[MACE-MPA-0 (machine-learned potential)] Sn3Pb2Si3 [Amm2]: volume per atom = 30.8 Å3/atom
[PBEsol] CrB-type yttrium monosilicide, -4.5% uniaxial strain along [010]: volume per atom = 20.4 Å3/atom
[OFR2] ScTiPtGa [No. 99]: volume per atom = 16.4 Å3/atom
[HSE06] delafossite silver indium oxide [No. 166]: volume per atom = 14.8 Å3/atom; vs lab value: volume = 14.63 Å³/atom (diffraction)
[r²SCAN+D3(BJ)] CaSn2Sb [No. 123], -4.5% biaxial strain in the (001) plane: volume per atom = 25.8 Å3/atom
[HSE06] Sr2SeF2 [No. 139]: volume per atom = 20.8 Å3/atom
[r²SCAN+rVV10] YZrB4 [P6/mmm]: volume per atom = 11.1 Å3/atom
[r²SCAN] FePtNi10 [C2/m]: volume per atom = 11.1 Å3/atom